DFT results

tetragonal Nb5W3 (P4/mmm) / HSE / calculated E_gap 0.0 eV
SrZrO3 (R3c) / r²SCAN (remark: doubtful) / calculated E_gap 4.2 eV
TeO2 (Fdd2), +3% biaxial strain in the (001) plane, other dimensions held / r²SCAN / calculated E_gap 3.4 eV; vs experiment: unstrained TeO2 (amorphous): optical gap = 3.44 eV
monoclinic HfS3 (P2_1/m), +3.6% shear strain between [100] and [010] / r²SCANh / calculated E_gap 1.9 eV; vs experiment: unstrained HfS3 (monoclinic P2_1/m, P21/m): band gap = 2.45 eV (single crystal, UV-VIS absorption)
hexagonal AlBCr2 (P6_3/mmc), +1.6% uniaxial strain along [11-20], other dimensions held / DFT-LDA / calculated E_gap 0.0 eV
Ca2MgO3 (Immm), at 3 GPa / DFT-LDA / calculated E_gap 4.0 eV
monoclinic Br2Cl4KNaTe (C2) / HSE / calculated E_gap 3.5 eV
tetragonal AgCa5 (P4/mmm) / HSE / calculated E_gap 0.0 eV